First-principles data

PPdTi (001) (Pnma), 14.6 Å thick; r²SCAN; DOS near EF (about ±0.2 eV): 0.812 states/eV per atom
IrMgRuTa (F-43m), neutral Ta antisite on the Ru site, pure-element reservoirs, 32-atom supercell; r²SCAN+D3(BJ); E_form: 2.67 eV
Au2Ga2SnSr, thin (11-20)-oriented layer, thickness ≈ 9 Å, Cd substituted for the outermost Au; r²SCAN; DOS near EF (about ±0.2 eV): 0.373 states/eV per atom
MnNbRh6 (P4/mmm), neutral Mn vacancy defect, supercell of 32 atoms; r²SCAN; avg. 1NN radial relaxation around the defect (+ outward, − inward): -0.028 Å; max. displacement of host atoms: 0.037 Å
CoRu2Si3Ti3 (Amm2); GGA-PBEsol; calculated band gap: 0.00 eV
Cs2O13V5 (I4mm), neutral O vacancy defect (site 4 of 4), supercell of 40 atoms; HSE (remark: doubtful); calculated largest energy gap near the Fermi level: 2.174 eV
Nb8W (I4/mmm), (110) surface, 13.8 Å film; r²SCAN+SOC; DOS near EF (about ±0.2 eV): 1.221 states/eV per atom
AlAs2In3Sb2 (P1), neutral Sb antisite on the In site (site 2 of 3), pure-element reservoirs, 32-atom supercell; r²SCAN+SOC (remark: doubtful: it includes the strain energy of another functional's geometry); E_form: 1.84 eV
bcc vanadium; DFT-LDA; DOS near EF (about ±0.2 eV): 1.816 states/eV per atom; mean Fermi speed: 3.943 10⁵ m/s
Ba2V2O7 (C2/m), (110) surface, 18.5 Å film; HSE12s; calculated band gap: 5.32 eV; vs observed: bulk Ba2V2O7 (P-1): band gap = 3.09 eV (powder, UV-visible absorption edge)
rock-salt indium phosphide (Fm-3m), Ta atom occupying an In lattice site, 1 of 16 replaced; GGA-PBEsol; substitutional energy: -0.73 eV
Ti2Ni9Sb (P4/mmm); GGA-PBEsol; DOS near EF (about ±0.4 eV): 0.476 states/eV per atom
Ta2FeIr2NiZn2 (P-4m2), neutral Zn-on-Ta antisite, 32-atom cell; PBEsol+DMFT; largest long-lived d-shell local moment in the paramagnetic state: 0.903 Bohr magnetons; largest instantaneous d-electron local moment: 1.919 Bohr magnetons
trichromium silicide (Pm-3n), Fe atom occupying a Si lattice site, 25% Fe-doped; r²SCAN; DOS near EF (about ±0.4 eV): 0.695 states/eV per atom; spin polarization P close to the Fermi level: 1.38 %; net μ_spin per cell: 3.78 Bohr magnetons; highest spin magnetic moment among all atomic sites: 2.593 Bohr magnetons
PtS2Se2V (C2/m); r²SCAN+D3(BJ); mean atomic volume: 19.3 A^3/atom
Ag2In (001) (Cmcm), 12.0 Å thick; OFR2; electron work function: 4.22 eV
Mg7InSn2 (I4/mmm); r²SCAN; a: 4.815 Å; c lattice constant: 21.01 Å; D_calc: 3.561 g/cc; mean distance to the closest neighbouring atom: 2.963 Å; shortest interatomic distance d_min: 2.938 Å
Fe15Ni (Pm-3m), neutral Fe vacancy defect (site 4 of 4), supercell of 32 atoms; r²SCAN; DOS near EF (about ±0.4 eV): 0.633 states/eV per atom; spin polarization P close to the Fermi level: -57.27 %; highest spin magnetic moment among all atomic sites: 2.950 Bohr magnetons
CaF6NiRb2 (Fm-3m), neutral Ca antisite on the Rb site, pure-element reservoirs, 30-atom supercell; r²SCAN; E_form: 0.06 eV
Fe4NiPd3 (I4/mmm); r²SCAN; mean atomic volume: 13.1 A^3/atom
AlN2Y (100) (Pna2_1), 11.9 Å thick; HSE; electron affinity (EA): 1.43 eV
Au4CaPdPt (I-4m2); DFT-LDA; DOS near EF (about ±0.4 eV): 0.429 states/eV per atom
HfS5TeZr2 (P1); HSE06+D3; mean atomic volume: 25.0 A^3/atom
In2Al3P5 (R3m); GGA-PBEsol; conduction-band effective mass: 0.35 m0